First-principles data

Ca3Ge2Cl12 [C2/m], gap: G0W0
functional: derived from HSE06, and from the Bethe-Salpeter equation (on r2SCAN's bands, from G0W0's gap), with any spin-orbit correction
photon energy of the first bright exciton, with its try's spin-orbit shift: 4.85 eV

AgHgBeInTe4 [I-4]
functional: r2SCAN, harmonic
lowest optical phonon at Γ (negative if imaginary) by r2SCAN: 35 cm⁻¹
highest phonon at Γ without the LO shift by r2SCAN: 424 cm⁻¹
lowest phonon among the waves that double the cell (negative if imaginary) by r2SCAN: 24 cm⁻¹
most imaginary phonon (negative, or 0 if there is none) by r2SCAN: 0 cm⁻¹
highest phonon by r2SCAN: 431 cm⁻¹
mean phonon frequency by r2SCAN: 134 cm⁻¹

orthorhombic CdP2, temperature: 300
functional: r2SCAN+rVV10
lattice thermal conductivity in its best direction at 300 K by the Boltzmann equation in r2SCAN: 9.67 W/(m K)
mean lattice thermal conductivity with one isotope of each element at 300 K by the Boltzmann equation in r2SCAN: 9.23 W/(m K)
share of the heat-carrying phonons' scattering that is by four-phonon collisions at 300 K by the Boltzmann equation in r2SCAN: 9.0 %
free path beyond which half of the heat is carried at 300 K by the Boltzmann equation in r2SCAN: 312.3 nm
lattice thermal conductivity along a at 300 K by the Boltzmann equation in r2SCAN: 9.00 W/(m K)
lattice thermal conductivity along b at 300 K by the Boltzmann equation in r2SCAN: 8.48 W/(m K)
expt.: CdP2 (P43212): thermal conductivity 15 W/(m K) (single crystal, 300 K)

WGe2 [I4/mmm]
functional: DFT (r2SCAN)
width of the hyperbolic range of photon energy: 0.00 eV
chroma C*: 2
lightness L*: 80
redness a*: 1
yellowness b*: -2
least plasma energy over polarisations: 2.68 eV

NaAl(CN2)2 [Pnma]
functional: r2SCAN+rVV10
calculated band gap: 4.2 eV

Te3Se3 [R3]
functional: r2SCAN+rVV10
shear modulus: 13 GPa
Young's modulus: 31 GPa

chalcopyrite MgSnSb2, temperature: 300
functional: r2SCAN+rVV10
lattice thermal conductivity in its best direction at 300 K by the Boltzmann equation in r2SCAN: 8.03 W/(m K)
mean lattice thermal conductivity with one isotope of each element at 300 K by the Boltzmann equation in r2SCAN: 8.06 W/(m K)
share of the heat-carrying phonons' scattering that is by four-phonon collisions at 300 K by the Boltzmann equation in r2SCAN: 18.8 %
free path beyond which half of the heat is carried at 300 K by the Boltzmann equation in r2SCAN: 342.2 nm
lattice thermal conductivity along a at 300 K by the Boltzmann equation in r2SCAN: 7.90 W/(m K)
lattice thermal conductivity along b at 300 K by the Boltzmann equation in r2SCAN: 7.90 W/(m K)

BaSrInSbO6 [P21]
functional: hybrid DFT (HSE06)
net moment: 0.0 μB per atom

ZrSe2S [P21/m]
functional: TASK
calculated excess of the least direct gap over the band gap in TASK: 0.13 eV

ordered IrSb2.5As0.5 [C2/m]
functional: DFT (r2SCAN)
density: 9.10 g/cm³
energy above competing phases: 36 meV/atom
cohesive energy: 4.11 eV/atom
states at Fermi level: 0.00 per eV per atom

TlCdAsSe3(120) surface [Pmn21]
functional: r2SCAN+rVV10
surface energy: 0.4 J/m²

PtS [P42/m]
functional: DFT (r2SCAN)
bulk modulus: 159 GPa

TiMoSb3 [P-4c2]
functional: DFT (r2SCAN)
calculated band gap: 0.0 eV

InO(OH) [Pmn21], wavelength: 248, thickness: 2000, diameter: 50, bias: 3, gap: HSE06, bands: semilocal
functional: HSE06, with r2SCAN's spin-orbit correction
calculated band gap in the photodiode: 3.61 eV

SrZn2P2 [P-3m1]
functional: DFT (r2SCAN)
net moment: 0.0 μB per atom

Ca3Y2Te3Se2 [R3m]
functional: r2SCAN+rVV10
transmittance of daylight through a film 10 nm thick: 80 %
plasmonic quality −ε1/ε2 at 633 nm: 0.00
reflectance at 633 nm: 20 %
contrast of the reflectance between polarisations at 633 nm: 30 points

Cu2In2Te3S [C2]
functional: r2SCAN+rVV10
density: 5.86 g/cm³
energy above competing phases: 20 meV/atom
cohesive energy: 3.41 eV/atom

TlSe-type TlInS2, temperature: 600, bands: hse06, carriers: electrons, doping: 19
functional: phonons at Γ and the response to a field (r2SCAN)
polar phonon's effective energy: 15 meV

La2Zr3N6 [C2/m]
functional: hybrid DFT (HSE06)
calculated band gap: 1.4 eV

Rb2SnBr2F2 [Pnma]
functional: r2SCAN+rVV10
change of the mean refractive index with pressure: 39.75 10⁻³ per GPa
largest stress-optic coefficient: 24.6 per TPa
largest acousto-optic figure of merit for longitudinal sound: 46.47 10⁻¹⁵ s³/kg
largest Brillouin figure n⁷p²/ρv: 394.8 10⁻⁹ m² s/kg

Hf4TiSn3O16 [P2]
functional: DFT (r2SCAN)
net moment: 0.0 μB per atom

Mg3CdSb8 [C222], temperature: 300
functional: r2SCAN+rVV10
lattice thermal conductivity in its best direction at 300 K by the Boltzmann equation in r2SCAN: 2.61 W/(m K)
mean lattice thermal conductivity with one isotope of each element at 300 K by the Boltzmann equation in r2SCAN: 2.13 W/(m K)
share of the heat-carrying phonons' scattering that is by four-phonon collisions at 300 K by the Boltzmann equation in r2SCAN: 11.9 %
free path beyond which half of the heat is carried at 300 K by the Boltzmann equation in r2SCAN: 58.6 nm
lattice thermal conductivity along a at 300 K by the Boltzmann equation in r2SCAN: 2.14 W/(m K)
lattice thermal conductivity along b at 300 K by the Boltzmann equation in r2SCAN: 1.59 W/(m K)

ScTi4N5 [R-3m]
functional: DFT (r2SCAN)
net moment: 0.0 μB per atom

Sr7Al6HfO18 [R-3], start: r²SCAN
functional: G₀W₀@r2SCAN
least direct gap by G0W0 from r2SCAN: 6.32 eV
excess of the least direct gap over the band gap by G0W0 from r2SCAN: 0.03 eV

CuZn2GaS4 [P2221]
functional: DFT (r2SCAN)
volume: 19 Å³ per atom
expt.: CuZn2GaS4 (I-42m): volume 19.03 Å³/atom (299 K, diffraction)

TbReCo [Imma]
functional: r2SCAN, quasi-harmonic to first order
mean linear thermal expansion at 300 K by r2SCAN: 8.2 10⁻⁶/K
mean linear thermal expansion from 300 to 1000 K by r2SCAN: 8.5 10⁻⁶/K
mean Grüneisen parameter at 300 K by r2SCAN: 1.47
thermal pressure coefficient at 300 K by r2SCAN: 3.45 MPa/K

Be2SeS [Pmn21]
functional: r2SCAN+rVV10
density: 3.42 g/cm³
energy above competing phases: 12 meV/atom
cohesive energy: 4.47 eV/atom

Ta3Nb6H5O7(201) surface [P4/mmm]
functional: DFT (r2SCAN)
surface energy: 1.7 J/m²

Ba3Lu2In2O9 [R3], temperature: 300
functional: Boltzmann equation in the hybrid HSE06
mean lattice thermal conductivity at 300 K by the Boltzmann equation in HSE06: 1.85 W/(m K)
lattice thermal conductivity in its worst direction at 300 K by the Boltzmann equation in HSE06: 1.66 W/(m K)
ratio of the best direction's lattice thermal conductivity to the worst's at 300 K by the Boltzmann equation in HSE06: 1.18
mean width of the phonons, as a share of their frequency, in HSE06 at 300 K: 5.4 %
share of the lattice thermal conductivity that is tunnelling between modes in HSE06 at 300 K: 28 %

CsSmHgTe3 [Cmcm]
functional: hybrid DFT (HSE06)
remark: 4f levels left out
calculated band gap: 1.7 eV

ZnBeS2 [I-42d], temperature: 300
functional: r2SCAN+rVV10
lattice thermal conductivity in its best direction at 300 K by the Boltzmann equation in r2SCAN: 22.55 W/(m K)
mean lattice thermal conductivity with one isotope of each element at 300 K by the Boltzmann equation in r2SCAN: 23.59 W/(m K)
share of the heat-carrying phonons' scattering that is by four-phonon collisions at 300 K by the Boltzmann equation in r2SCAN: 7.2 %
free path beyond which half of the heat is carried at 300 K by the Boltzmann equation in r2SCAN: 262.2 nm
lattice thermal conductivity along a at 300 K by the Boltzmann equation in r2SCAN: 22.55 W/(m K)
lattice thermal conductivity along b at 300 K by the Boltzmann equation in r2SCAN: 22.55 W/(m K)

Cu11CoIn4S16 [P-4m2]
functional: r2SCAN+rVV10
shear modulus: 22 GPa
Young's modulus: 62 GPa